- C4H6N4O3S2 [P-1]: r²SCAN+D3(BJ) volume per atom 10.5 Å^3/atom; vs experiment: volume 10.81 Å³/atom (100 K, diffraction)